First-principles data

Nb3InN4 in Pm-3m by PBEsol -> density of states within about 0.2 eV of the Fermi level 0.550 states/eV per atom
Cd2In in I4/mmm by SCAN -> density of states within about 0.2 eV of the Fermi level 0.324 states/eV per atom, mean Fermi velocity 12.49 10⁵ m/s
Ag2GaAlO4 in P-3m1 by SevenNet-l3i5 (machine-learned potential) -> energy of formation -1.59 eV per atom
KLaCr2O6 in P4/mmm, at 8 GPa by PBE -> change in volume -4.082 %
Li2Mn3TaO8 in C2/m by PBE -> density 5.208 g/cm³, mean distance to the nearest neighbour 1.927 Å, lattice constant a 10.09 Å, lattice constant b 6.146 Å, lattice constant c 6.162 Å, β of the conventional cell 125.5 °
gallia (Ga2O3) in R-3, -1.2% uniaxial strain along [0001] by GFN1-xTB (tight binding) -> volume 10.7 Å³ per atom [measured: unstrained Ga2O3 (C2/m): volume 10.44 Å³/atom (273 K, diffraction)]
CaMg7Ge4 in P-43m, on the lattice of CaMg7Si4 by HSEsol -> calculated smallest direct gap 0.789 eV
niobium(IV) selenide (NbSe2), atomically thin sheet by PBE -> lowest optical phonon at the zone centre (negative if imaginary) 124.5 cm⁻¹
yttrium orthoniobate (YNbO4) in P2/c by SevenNet-l3i5 (machine-learned potential) -> lowest optical phonon at the zone centre (negative if imaginary) 123.0 cm⁻¹
TiPtSi4 in F222, at 20 GPa by PBE -> density of states within about 0.2 eV of the Fermi level 0.545 states/eV per atom
ScGa3O6 in Cm, +3% biaxial strain in the (001) plane by PBEsol (remark: doubtful) -> hole mass (harmonic mean over directions) 1.027 m_e
HfMoV2O8 in P2 by PBEsol -> mean distance from the Mo site to its 6 nearest neighbours 1.965 Å
Co2Al3Sn in Fd-3m by PBE -> energy of formation -0.22 eV per atom
Li2Sr in Fd-3m by PET-OMat-S (machine-learned potential) -> energy of formation 0.01 eV per atom
Al4SeS3 in P3m1 by PBE+D3(BJ) -> energy of formation -0.85 eV per atom
CuAlTi2O6 in R3, -1.5% biaxial strain in the (0001) plane by PBEsol (remark: without LO-TO splitting) -> top optical phonon 728 cm⁻¹
CdCuO2 in R3m by PBE -> volume 14.2 Å³ per atom
KLaSn2O6 in P4/mmm by MACE-MPA-0 (machine-learned potential) -> volume 13.8 Å³ per atom
Li2TiWO6 in Pmm2 by PBE -> volume 12.1 Å³ per atom
Ba3Zr2SnO9 in P4/mmm, at 3 GPa by HSE06@PBE -> calculated smallest direct gap 4.756 eV
V3Hf2Ta3C8 in Pm, +2% biaxial strain in the (100) plane by PBE (remark: doubtful) -> energy relative to the unstrained cell 15.85 meV/atom
Co2CS in Pmn21, -1.5% biaxial strain in the (010) plane by SevenNet-l3i5 (machine-learned potential) (remark: doubtful: it relaxed to a cell whose proportions differ from the given one's by over 8%) -> volume 10.9 Å³ per atom
HfTi3N2 in Pmn21, +1.2% biaxial strain in the (001) plane by r2SCAN -> density of states within about 0.4 eV of the Fermi level 0.478 states/eV per atom, energy relative to the unstrained cell 3.784 meV/atom, mean in-plane stress, positive in tension 3.909 GPa
WMoS4, atomically thin sheet, -0.5% biaxial strain in its plane by HSE06@PBE -> electron affinity 3.66 eV
AuAgHg2 in Pmm2 by PBEsol -> lattice constant a 3.058 Å, lattice constant b 4.742 Å, lattice constant c 5.180 Å, density 15.61 g/cm³, mean distance to the nearest neighbour 2.932 Å, shortest distance from Ag to its first shell of neighbours 2.928 Å
NbZr2O6 in P-3m1, +3.6% biaxial strain in the (0001) plane by r2SCAN -> lattice constant a 3.702 Å, lattice constant c 8.372 Å, density 6.207 g/cm³, mean distance to the nearest neighbour 2.139 Å, shortest distance from Zr to its first shell of neighbours 2.158 Å, longest distance from Zr to its first shell of neighbours 2.244 Å
α-germanium by LDA -> shear modulus (Hill average) 54.76 GPa, Young's modulus (Hill average) 131.3 GPa, elastic constant C11 127.5 GPa, elastic constant C12 45.23 GPa, elastic constant C44 66.33 GPa [measured: shear modulus 52 GPa (300 K), Young's modulus 141 GPa (single crystal), C11 124 GPa (diamond, 298 K, ultrasound), C12 48 GPa (single crystal, 300 K), C44 66.7 GPa (cubic, single crystal)]
Pb2SeTe, atomically thin sheet by PBE0@PBE -> ionization potential 4.93 eV
LaYAl2O6 in I-42m, at 4.5 GPa by LDA -> calculated smallest direct gap 3.595 eV
HfTiIr2Si4 in Pm by PBEsol -> calculated band gap 0.00 eV
Cu3PS4 in Pmn21 by PET-OMAD-S (machine-learned potential) -> volume 16.7 Å³ per atom [measured: volume 17.52 Å³/atom (diffraction)]
Zn3InAlO6 in R3m, -1.2% uniaxial strain along [1-100] by r2SCAN -> energy relative to the unstrained cell 0.854 meV/atom, uniaxial stress, positive in tension -1.832 GPa